Simulation summary

| formula | space group | theory | remark | result | experiment |
|---|---|---|---|---|---|
| B2 MgAg | Pm-3m | rev-vdW-DF2 | - | lattice constant a 3.308 Å | a = 3.305 Å (CsCl type (B2)) |
| Bi7O5F11 | C2 | r2SCAN+D4 | - | lattice constant a 13.498 Å; lattice constant b 5.501 Å; lattice constant c 9.152 Å; cell angle β 95.69 degrees | a = 13.524, b = 5.529, c = 9.189 Å (293 K, powder X-ray diffraction, on the paper's own axes) |
| cubic perovskite caesium calcium chloride | - | optB88-vdW | - | lattice constant a 5.373 Å | a = 5.399 Å (cubic perovskite, 260 K, neutron powder diffraction) |
| InPS4 | I-4 | hybrid DFT (HSE06) | - | lattice constant a 5.793 Å; lattice constant c 9.080 Å | a = 5.6 Å (tetragonal) |
| TlAsSe2 | P2_1/c | hybrid DFT (HSE06) | it relaxed far from the starting structure | lattice constant a 6.470 Å; lattice constant b 24.206 Å; lattice constant c 12.978 Å; cell angle β 103.76 degrees | - |
| spinel MnFe2O4 | Fd-3m | DFT (PBE) | - | lattice constant a 8.448 Å | a = 8.5 Å |
| rubidium dihydrogen orthophosphate | I-42d | rev-vdW-DF2 | - | lattice constant a 7.565 Å; lattice constant c 7.255 Å | a = 7.608, c = 7.296 Å (298 K) |
| green phase Y-211 | - | RPBE | - | lattice constant a 12.342 Å; lattice constant b 5.748 Å; lattice constant c 7.350 Å | a = 12.175, b = 5.659, c = 7.129 Å (293 K, diffraction, on the paper's own axes) |